Simulation summary

Ba2ZrRuO6 (space group Fm-3m) by PBEsol => mean atomic volume 13.5 Å3/atom
PZT 50/50 (space group P4mm) by LDA+U => mean atomic volume 13.1 Å3/atom
B2 ruthenium aluminide (space group Pm-3m) by PBEsol => mean atomic volume 13.2 Å3/atom; vs observed: volume = 13.39 Å³/atom (diffraction)
CsCl-type SiRu (space group Pm-3m) by revTPSS => mean atomic volume 12.4 Å3/atom
hcp copper, -0.8% biaxial strain parallel to (0001) by PBE => mean atomic volume 12.0 Å3/atom; vs observed: unstrained Cu (Fm-3m): volume = 11.81 Å³/atom (diffraction)
RuTiCN (space group P6_3mc), external pressure of 6 GPa by r2SCAN => mean atomic volume 10.3 Å3/atom
ZrTaN2 (space group P4/mmm) by MACE-MPA-0 (machine-learned potential) => mean atomic volume 11.6 Å3/atom
ordered Ga0.5Al0.5As (space group P3m1), +0.75% biaxial strain parallel to (0001) by PET-OMAD-S+D3(BJ) (machine-learned potential) => mean atomic volume 22.4 Å3/atom
Na2CaH2Cl2 (space group P4/mmm) by LDA => mean atomic volume 21.6 Å3/atom
Ga6PAs2Sb3 (space group Pm), +1% [010] uniaxial strain by PBEsol => mean atomic volume 25.2 Å3/atom
GaAl2BAs4 (space group Cm), external pressure of 1 GPa by PBE+D3 => mean atomic volume 20.7 Å3/atom
Sn3CuO4 (space group P4mm), -1.6% biaxial strain parallel to (100) by PBE+D3(BJ) => mean atomic volume 16.5 Å3/atom
ordered TaSe0.5S0.5 (space group P-6m2) by PBEsol => mean atomic volume 16.1 Å3/atom
CdZnSSe (space group P3m1) by rSCAN => mean atomic volume 24.0 Å3/atom
AlGa2Sb3 (space group P3m1) by LDA => mean atomic volume 28.0 Å3/atom
1T-niobium ditelluride (space group P-3m1), +3% biaxial strain parallel to (0001) by optB86b-vdW => mean atomic volume 27.3 Å3/atom; vs observed: unstrained NbTe2 (C2/m): volume = 26.20 Å³/atom (diffraction)